Experiment gives unstrained HgS (P3221) a volume of 23.55 Å³/atom (diffraction). LDA gives cinnabar (HgS) (+0.75% biaxial strain in the (11-20) plane) an average volume per atom of 21.4 Å3/atom.
PBEsol gives Al2 Co1 Ir2 Mn1 Ti2 [No. 115] an average volume per atom of 13.1 Å3/atom.
MACE-MPA-0 (machine-learned potential) predicts that Ba4 Mg1 O5 [No. 87] has an average volume per atom of 19.5 Å3/atom.
PET-MAD-S 1.6+D3(BJ) (machine-learned potential) predicts that Cl5 N2 P1 [No. 1] has an average volume per atom of 26.2 Å3/atom.
r2SCAN predicts that Hg1 Pb2 Se1 Te2 [No. 44] has an average volume per atom of 30.9 Å3/atom.
PBEsol gives Mn1 Pt9 Y2 [No. 139] (remark: not the ground state) an average volume per atom of 16.1 Å3/atom.
Experimentally, N2 Te1 U2 (I4/mmm) has a volume of 19.73 Å³/atom (diffraction). AM05 predicts that N2 Te1 U2 [No. 164] has an average volume per atom of 18.2 Å3/atom.
PBEsol gives BaNpO3 [Pm-3m] an average volume per atom of 16.6 Å3/atom.
SevenNet-l3i5 (machine-learned potential) gives Li2SrCrO4 [I-42m] an average volume per atom of 12.2 Å3/atom.
PBEsol gives Cu1 Na1 S3 Zr1 [No. 63] an average volume per atom of 19.0 Å3/atom.
rSCAN gives Al1 Ga1 S1 Se1 Te1 [No. 1] an average volume per atom of 26.7 Å3/atom.
r2SCAN+rVV10 predicts that Cd2 Cl6 Mg1 [No. 12] has an average volume per atom of 23.9 Å3/atom.
MS-PBEl predicts that MgZr3Pt2 [P4/mmm] has an average volume per atom of 19.3 Å3/atom.
r2SCAN predicts that Ag3 Ni1 O6 [No. 65] has an average volume per atom of 12.4 Å3/atom.
PBEsol gives Y2Pt3PdGa2 [P3m1] an average volume per atom of 18.2 Å3/atom.
r2SCAN+D3(BJ) gives C₁₄H₁₄N₄Se₄ [No. 2] an average volume per atom of 11.5 Å3/atom.